Calculated properties

Within PET-OMat-S (machine-learned potential), BaSiN2 [I-42d] (+2.4% (110) biaxial strain, out-of-plane dimension fixed) (remark: without LO-TO splitting) is found to have an ω_max(Γ) of 888 cm^-1. Within LDA, SnZnSe2 [R3m] is found to have a VRH shear modulus G of 17.27 GPa, a Hill Young's modulus EH of 43.96 GPa, an elastic tensor component C11 of 78.72 GPa, an elastic tensor component C12 of 26.95 GPa and an elastic tensor component C13 of 14.48 GPa. Within GGA-PBEsol, rock-salt YAs is found to have a K0 of 83 GPa. Within HSE, MgZn4Se3Te2 [R3m] (ε_biax = -1% in the (0001) plane) is found to have a lowest optical-branch frequency at the BZ center (negative for an imaginary mode) of 28.30 cm^-1. Zr2TiNb6 [Fmmm] (at p = 6 GPa) was studied in PET-MAD-S 1.6 (machine-learned potential) (remark: without LO-TO splitting), where its ω_max(Γ) equals 190 cm^-1. BaAuAs [P-6m2] was studied in OFR2, where its cell volume per atom equals 27 Å^3/atom. Within rev-vdW-DF2, TeS2 [C2] (remark: doubtful: it relaxed to a cell whose proportions differ from the given one's by over 8%) is found to have a cell volume per atom of 26 Å^3/atom. Na3InI3Cl3 [P1] was studied in GGA-PBEsol, where its CBM effective mass equals 0.55 m0. Within r²SCAN+rVV10, SiGe3 [R3m] (ε_biax = +3% in the (0001) plane) is found to have a cell volume per atom of 23 Å^3/atom. Within GGA-PBEsol, ScAlN2 [Cm] (on the lattice of ScGaN2) is found to have a lowest optical-branch frequency at the BZ center (negative for an imaginary mode) of 150.9 cm^-1. MgIrAgAl [F-43m] was studied in GGA-PBEsol, where its lowest optical-branch frequency at the BZ center (negative for an imaginary mode) equals 114.0 cm^-1, its electron-phonon coupling strength λ equals 0.265 and its electron MFP at room temperature equals 18.74 nm. Within r²SCAN+D4, BaAlGaB2O7 [R3] is found to have a direction-averaged optical dielectric constant of 2.483, an orientationally averaged refractive index in the long-wavelength limit of 1.576 and a birefringence Δn (ne − no) of -0.066. Within r²SCAN, In4Al4NAs7 [R3m] (at 2 GPa) is found to have an a-axis length of 4.034 Å, a unit-cell parameter c of 79.04 Å, a ρ of 4.945 g cm⁻³, an average nearest-neighbor distance ⟨dNN⟩ of 2.389 Å, a shortest As nearest-neighbour distance of 2.414 Å and a distance from arsenic to the furthest atom in its first coordination sphere of 2.622 Å. As measured, unstrained CdCN2 (R-3m) has a volume of 13.10 Å³/atom (diffraction). CdCN2 [R-3m] (uniaxial strain ε = +1.5% along [11-20]) was studied in r²SCAN, where its cell volume per atom equals 13 Å^3/atom. Within GGA-PBEsol, InB3As2SbP [Pm] is found to have a lowest optical-branch frequency at the BZ center (negative for an imaginary mode) of 63.15 cm^-1. Within GGA-PBEsol, CsKRbLaI6 [R3] is found to have a direction-averaged optical dielectric constant of 3.094, an orientationally averaged refractive index in the long-wavelength limit of 1.759 and a birefringence Δn (ne − no) of 0.009.